Simulation summary

| Compound | Space group | System | Theory | Remark | Result | measured |
|---|---|---|---|---|---|---|
| ScGe₂InTe₅ | #156 | under 4 GPa | rSCAN | - | density of states within about 0.2 eV of the Fermi level 0.371 states/eV per atom | - |
| L12 FePd₃ | #221 | (110) plane strained biaxially by +2.4%, remaining dimensions unchanged | DFT (PBE) | - | density of states within about 0.2 eV of the Fermi level 0.851 states/eV per atom; mean Fermi velocity 3.041 10⁵ m/s; spin polarisation near the Fermi level -47.26 %; largest spin moment on one atom 3.347 μB; energy relative to the unstrained cell 19.56 meV/atom; mean in-plane stress, positive in tension 8.212 GPa | unstrained FePd3 (Cu3Au type, Pm-3m): ordered moment 2.7 μB (for Fe) |
| L12 MnNi₃ | - | - | DFT (PBEsol) | - | volume 10.8 Å³/atom | volume 11.60 Å³/atom (diffraction) |
| W4Mo | C2/m | +2.4% biaxial strain in the (100) plane, other dimensions held | DFT (PBEsol) | - | calculated band gap 0.00 eV | - |
| MgZnO2 | P3m1 | +2% biaxial strain in the (0001) plane, other dimensions held | PET-MAD-S 1.6 (machine-learned potential) | - | energy relative to the unstrained cell 9.101 meV/atom; mean in-plane stress, positive in tension 5.910 GPa | - |
| hexagonal BN | - | uniaxially strained by +1.5% along [11̄00] | HSE06@PBE | - | calculated smallest direct gap 4.777 eV | BN (hexagonal (layered), P63/mmc): smallest direct gap 6.42 eV (film, 300 K, photocurrent excitation spectroscopy) |
| K2NiSe2O6 | R-3m | - | DFT (r2SCAN) | - | largest spin moment on one atom 1.690 μB | - |
| cubic perovskite SrTiO₃ | - | under 5 GPa | SevenNet-l3i5 (machine-learned potential) | - | volume 11.9 Å³/atom | SrTiO3 (Pm-3m) at ambient pressure: volume 11.91 Å³/atom (diffraction) |
| Y3Se4 | - | sheet | WC | doubtful | work function 5.24 eV | - |
| V₂Al₅ | #127 | biaxially strained by +0.5% in the (001) plane | DFT (PBEsol) | - | density of states within about 0.4 eV of the Fermi level 0.603 states/eV per atom; energy relative to the unstrained cell 0.760 meV/atom; mean in-plane stress, positive in tension 1.391 GPa | - |
| HfTiO4 | I-4m2 | - | hybrid DFT (HSE06) | - | calculated smallest direct gap 4.004 eV | - |
| Sr2CuTeO6 | I4/m | - | r2SCAN+rVV10 | - | calculated band gap 0.78 eV | - |